Computed values

Q: What does TPSS give for TiNb [Cmmm]?
A: The DOS within ~0.4 eV of EF is 1.592 states/eV per atom.

Task: estimate the DFT-PBEsol result for a two-dimensional structure of NbMoSe₄.
Answer: nearest-neighbor distance averaged over all atoms 2.538 Å, thickness excluding van der Waals radii 3.358 Å, a 3.352 Å, cell parameter along the b axis 5.804 Å and ⟨d⟩ from the Nb site to its 6 NNs 2.567 Å

Task: estimate the DFT-PBE result for InGa₂Al₃N₆ [P3m1] ((10-10)-plane biaxial strain: -1.6%).
Answer: wavenumber of the lowest-lying optical phonon at the Brillouin zone centre (negative if imaginary) 65.98 cm⁻¹, average high-frequency dielectric constant 5.499 and long-wavelength index of refraction (isotropic average) 2.345

Task: estimate the DFT-PBEsol result for BiRuAl₂O₆ [R3].
Answer: E_f -1.95 eV per atom

Task: estimate the DFT-PBE result for ScPb₂TaO₆ [Amm2] ((100)-plane biaxial strain: +4.5%).
Answer: maximum distance from Sc to its first-shell neighbors 2.339 Å and ε⊥ (normal to the (100) plane) -2.929 %

Q: What does DFT-PBEsol give for K₄PtNiH₄ [P4/mmm] (-3% uniaxial strain parallel to [110])?
A: The energy difference ΔE with respect to the unstrained lattice is 2.622 meV per atom and the uniaxial tensile stress (negative in compression) is -1.404 GPa.

Q: What does DFT-PBE give for SnOS [P4/nmm] (remark: doubtful)?
A: The c-axis length is 7.924 Å.

Task: estimate the rev-vdW-DF2 result for MoV₂NbC₄ [Pmm2] (at 5 GPa).
Answer: calculated electronic band gap 0.00 eV

Task: estimate the DFT-PBE result for a two-dimensional structure of PtSSe (biaxial strain ε∥ = +2%).
Answer: nearest-neighbor distance averaged over all atoms 2.455 Å, thickness excluding van der Waals radii 2.550 Å, shortest Pt–neighbor distance in the first coordination shell 2.421 Å and maximum distance from Pt to its first-shell neighbors 2.538 Å

Task: estimate the PBE+U result for corundum-type V₂O₃ (magnetic ordering: ferromagnetic) (remark: doubtful: it relaxed to a cell whose proportions differ from the given one's by over 8%).
Answer: volume 10.8 Å³ per atom
When V2O3 (R-3c) is measured, the volume is 9.88 Å³/atom (diffraction).

Q: What does DFT-PBEsol give for As [Pm-3m]?
A: The density ρ is 6.343 g/cm³, the nearest-neighbor distance averaged over all atoms is 2.697 Å, the a is 2.697 Å and the ⟨d⟩ from the As site to its 6 NNs is 2.697 Å.
Experimentally, As (gray arsenic (α), R-3m) has a density of 5.73 g/cm³.

Q: What does DFT-PBEsol give for Ga₂AlAs₃ [P3m1]?
A: The E_f is -0.35 eV per atom.